* ErKS2 (No. 166): r2SCAN+rVV10 (remark: 4f levels left out) calculated energy band gap 2.66 eV
* Be2Co2Pd (No. 139): r2SCAN ρ 7.89 g/cc, energy relative to competing phases 35 meV/atom, atomisation energy per atom 4.51 eV/atom, D(EF) 0.57 per eV per atom
* tetragonal yttrium sulfide fluoride: r2SCAN atomic volume 16.2 Å^3/atom [experiment: YSF (P63/mmc): volume 19.88 Å³/atom (diffraction)]
* CLa6Pb2 (No. 225): r2SCAN+rVV10 atomic volume 30.0 Å^3/atom
* AuIn2 (No. 64): r2SCAN atomic volume 22.8 Å^3/atom [experiment: AuIn2 (Fm-3m): volume 22.91 Å³/atom (diffraction)]
* indium(III) arsenide (No. 119): PBE ΔEf 0.03 eV/atom [experiment: InAs (F-43m): formation enthalpy -58.6 kJ/mol (298 K)]
* LiCl·6H2O (No. 148): r2SCAN+D3 atomic volume 8.1 Å^3/atom
* rock-salt LaAs (Fm-3m): r2SCAN ρ 5.96 g/cc, energy relative to competing phases -270 meV/atom, atomisation energy per atom 5.24 eV/atom, D(EF) 0.00 per eV per atom [experiment: cohesive energy 1039 kJ/mol (heats of formation)]
* CsCuS (Cmcm): HSE06 calculated lowest direct bandgap 2.90 eV
* lithium hypophosphite (No. 12): r2SCAN+rVV10 vacuum potential step across an isolated monolayer 0.00 eV
* ThAuIn (P-62m): r2SCAN magnetic moment 0.00 μB per atom
* I2MoNbSe2 (No. 44): r2SCAN+rVV10 maximum spin polarization of the current over all directions 0.0 %, maximum altermagnetic spin splitting 0.00 eV, average AM spin splitting 0.000 eV
* Li2CrO3 (C2/c): r2SCAN ρ 3.89 g/cc, energy relative to competing phases 45 meV/atom, atomisation energy per atom 4.76 eV/atom, D(EF) 0.39 per eV per atom
* GeMnNaO4 (No. 62): r2SCAN+U+rVV10 atomic volume 11.2 Å^3/atom
* Fe5Si3 (No. 193): PBE ΔEf -0.38 eV/atom [experiment: formation enthalpy -244.8 kJ/mol]
* CuZn2GaTe4 (Pmn21): r2SCAN+rVV10 ρ 5.84 g/cc, energy relative to competing phases 12 meV/atom, atomisation energy per atom 2.98 eV/atom